First-principles data

Crystal	Space group	expt.	Method	Volume [Å³ per atom]
ScFePd₆	Fm3̄m, No. 225	-	r2SCAN	15.0
NbTc₂Ge	Fm3̄m, No. 225	-	r2SCAN	14.9
cesium tetrachlorochromate(II)	I4/mmm, No. 139	-	r2SCAN	31.4
SrGeTeO₆	P312, No. 149	volume 13.34 Å³/atom (diffraction)	HSE06+D3	13.1
Cu₃Nb₂O₈	P1̄, No. 2	-	r2SCAN+rVV10	11.3
YWN₃	C2/c, No. 15	-	r2SCAN	15.2
Tm₅Ni₂In₄	Pbam, No. 55	-	r2SCAN	22.2
VAlB	Cmcm, No. 63	-	r2SCAN	10.8